First-principles data

Calculations on fluorite-type cobalt disilicide with PBE yield an elastic constant C44 of 86.42 GPa, a Poisson's ratio (Hill average) of 0.336, a longitudinal speed of sound in a polycrystal of 7.330 km/s, a transverse speed of sound in a polycrystal of 3.644 km/s and an elastic Debye temperature of 520.2 K. Experimentally, it has a C44 of 84 GPa (single crystal, 298 K, ultrasonic) and a Debye temperature of 520 K (calorimetric, low-temperature specific heat).
With PET-OMat-S+D3(BJ) (machine-learned potential), we obtain for Cs2BiSbO4 in C2 a volume of 24 Å³ per atom.
With r2SCAN, we obtain for PZO in No. 63 (uniaxial strain ε = +0.8% along [100]) a longest distance from Pb to its first shell of neighbours of 2.711 Å and a mean transverse strain of -0.183 %.
With PET-MAD-S 1.6 (machine-learned potential), we obtain for Sc2InAlN4 in I-4m2 (+1.6% biaxial strain in the (100) plane) a volume of 11 Å³ per atom.
With PBE, we obtain for Sc3Al2N5 in Immm (+4.5% shear strain between [100] and [001]) a mean electron effective mass of 0.38 electron masses.
With r2SCAN+rVV10, we obtain for 3R graphite (carbon) ((0001) plane strained biaxially by +1.5%) a volume of 9 Å³ per atom. Experimentally, unstrained C (R-3m) has a volume of 8.74 Å³/atom (diffraction).
With PBE, we obtain for K4PtNiH4 in P4/mmm (-2% uniaxial strain along [110]) a volume of 20 Å³ per atom.
With PBE, we obtain for InAl2GaPAs3 in Pm a volume of 24 Å³ per atom.
Calculations on Ga₅BP₆ in No. 156 with GFN1-xTB (tight binding) yield a volume of 21 Å³ per atom.
Calculations on LuNi₅ in No. 191 ((112̄0) plane strained biaxially by +2.4%) with PBEsol yield a net magnetic moment of 0.2 μB per atom.
With r2SCAN, we obtain for a sheet of VReSe4 (on the lattice of VReS4) a calculated smallest direct gap of 1.397 eV.
Calculations on TiTaCSi in R3m with LDA yield a density of states within about 0.2 eV of the Fermi level of 0.593 states/eV per atom and a mean Fermi velocity of 4.324 10⁵ m/s.
Calculations on GeSc₂Se₂Te₂ in No. 119 with LAK yield a calculated smallest direct gap of 0.635 eV.
With TPSS, we obtain for WMo in No. 40 a density of states within about 0.2 eV of the Fermi level of 0.411 states/eV per atom.
Calculations on CsSnClIBr in No. 123 (uniaxial strain ε = -1.2% along [100]) with PBE yield a volume of 42 Å³ per atom.
Calculations on bismuth antimonide in No. 221 with PBE yield a formation energy of 0.2 eV per atom.
Calculations on Na₂AlInSi₄O₁₂ in No. 5 ((001) plane strained biaxially by -1.2%) with mBJ yield a hole mass (harmonic mean over directions) of 2.916 m_e.
Calculations on BaZn2CTe in P3m1 with PBE yield a lowest optical phonon at the zone centre (negative if imaginary) of 60.13 cm⁻¹.
With PBE, we obtain for In₂AlP₃ in No. 164 a density of states within about 0.4 eV of the Fermi level of 0.401 states/eV per atom.
Calculations on magnesium sulphide in No. 156 with r2SCAN (remark: without LO-TO splitting) yield a highest zone-center phonon frequency of 425 cm⁻¹. When MgS (Fm-3m) is measured, the highest zone-centre phonon is 240 cm⁻¹ (infrared spectroscopy).
Calculations on Co₂PSb in No. 187 with PBE yield a density of states within about 0.2 eV of the Fermi level of 0.656 states/eV per atom and a mean Fermi velocity of 4.505 10⁵ m/s.
Calculations on C15 HfV2 in Fd-3m (+2% biaxial strain in the (001) plane) with PBEsol yield a density of states within about 0.2 eV of the Fermi level of 2.067 states/eV per atom, an energy relative to the unstrained cell of 1.362 meV/atom and a mean in-plane stress, positive in tension of 1.105 GPa.
With PBEsol+D3, we obtain for In4Se3S in P3m1 (remark: doubtful: the gap is so narrow that the bands may be inverted) a hole mass (harmonic mean over directions) of 0.088 m_e.
With r2SCAN, we obtain for Ca₂CrSbO₅ in No. 46 a largest spin moment on one atom of 2.750 μB.
With LDA, we obtain for HfSi2O6 in C222 (+5.4% shear strain between [100] and [010]) a mean electron effective mass of 0.57 electron masses.
With vdW-DF-C09, we obtain for WRe₃Se₃Te₅ in No. 156 a density of states within about 0.4 eV of the Fermi level of 0.650 states/eV per atom, a spin polarisation near the Fermi level of 1.87 % and a largest spin moment on one atom of 0.125 μB.
With PBE, we obtain for MgCd2Te3 in P63mc a shear modulus (Hill average) of 12.55 GPa, a Young's modulus (Hill average) of 33.59 GPa, an elastic constant C11 of 52.61 GPa, an elastic constant C12 of 28.31 GPa and an elastic constant C13 of 22.61 GPa.
Calculations on Zr3Si3N8 in R3 with mBJ yield a mean electron effective mass of 1.10 electron masses.
Calculations on ZrTi₃O₈ in No. 65 (shear strain of +3% between the [100] and [010] directions) with GFN1-xTB (tight binding) yield a lowest optical phonon at the zone centre (negative if imaginary) of -182.0 cm⁻¹.
With PET-OMAD-S (machine-learned potential), we obtain for Ga₃As₂Bi in No. 119 a shear modulus (Hill average) of 28.70 GPa, a Young's modulus (Hill average) of 73.27 GPa, an elastic constant C11 of 97.20 GPa, an elastic constant C12 of 25.48 GPa, an elastic constant C13 of 41.30 GPa and an elastic constant C33 of 81.14 GPa.
With PET-OMat-S (machine-learned potential), we obtain for CsKBr2 in P-3m1 (-0.75% biaxial strain in the (0001) plane) a lowest optical phonon at the zone centre (negative if imaginary) of 48.73 cm⁻¹.
Calculations on Ni₂GeSi in No. 4 with PBEsol yield a calculated band gap of 0.0 eV.